DFT (LDA) predicts that LuMo6S8 (R-3) (-1.2% biaxial strain in the (0001) plane) (remark: doubtful) has a near-Fermi-level density of states (DOS, window half-width ≈ 0.4 eV) of 0.267 states/eV per atom.
DFT-PBE gives ordered GeS₀.₂₅Se₀.₇₅ (#2) (remark: doubtful: the k-points may have missed a band edge, or a crossing of bands) a hole eff. mass (directional harmonic avg.) of 2.143 m_e.
DFT-PBE predicts that Al1 Cu2 Pt1 (#12) ([100] axis strained uniaxially by -1%) has a unit cell dimension a of 9.100 Å, a lattice constant b of 2.799 Å, a lattice parameter c of 4.398 Å, a crystallographic density D_x of 10.70 g cm⁻³, an average nearest-neighbor distance ⟨d_NN⟩ of 2.597 Å and a minimum first-shell distance around Al of 2.607 Å.
optB88-vdW predicts that PdSb₂ (palladium diantimonide) (#205) (remark: without LO-TO splitting) has a highest Γ-point phonon frequency of 175 1/cm.
SevenNet-l3i5 (machine-learned potential) gives ordered Zr₀.₇₅Hf₀.₂₅O₂ (#25) ([100] axis strained uniaxially by -1.5%) a mean atomic volume of 11.6 Å3/atom.
DFT-PBE gives Pb2HfTiS6 (Pmm2) (at 4 GPa) a mean atomic volume of 23.0 Å3/atom.
PET-OMAD-S+D3(BJ) (machine-learned potential) predicts that ScAlO₃ (scandium aluminate) (#155) ((0001) in-plane biaxial strain of -1%) has a mean atomic volume of 9.8 Å3/atom. Measurements on unstrained ScAlO3 (Pnma) find a volume of 9.30 Å³/atom (293 K, diffraction).
PET-OMat-S (machine-learned potential) gives Al4 Mo1 Ti1 (#38) ((010) in-plane biaxial strain of +1%) a mean atomic volume of 15.6 Å3/atom.